At the r²SCAN level, 87R-SiC (R3m) shows a volume of 10.3 Å³/atom. In the lab, SiC (R3m) shows a volume of 10.35 Å³/atom (diffraction).
According to HSE06+D3(BJ), C18Br6 (Fdd2) (at 1.5 GPa) has a volume of 17.4 Å³/atom. Experiment gives C18Br6 (Fdd2) at ambient pressure a volume of 19.28 Å³/atom (150 K, diffraction).
At the PET-OMat-S (machine-learned potential) level, ScAgSn<sub>2</sub>Se<sub>4</sub> (P-1) (P-1 atomic arrangement) shows a volume of 25.4 Å³/atom.
At the PET-OMat-S (machine-learned potential) level, NbV4Pd5 (P4/mmm) shows a volume of 14.7 Å³/atom.
According to MACE-MPA-0 (machine-learned potential), Bi<sub>8</sub>Te<sub>3</sub> (R-3m) (-1.5% (0001) biaxial strain) has a volume of 36.3 Å³/atom.
According to HSE06, Hf2RuPdP2 (Cm) has a volume of 17.4 Å³/atom.
At the PBEsol level, Hf<sub>3</sub>TiN<sub>2</sub> (Amm2) (-0.5% (001) biaxial strain) shows a volume of 14.2 Å³/atom.
According to r²SCAN, TiMoGe (Pnma) (+2% [010] uniaxial strain) has a volume of 15.9 Å³/atom.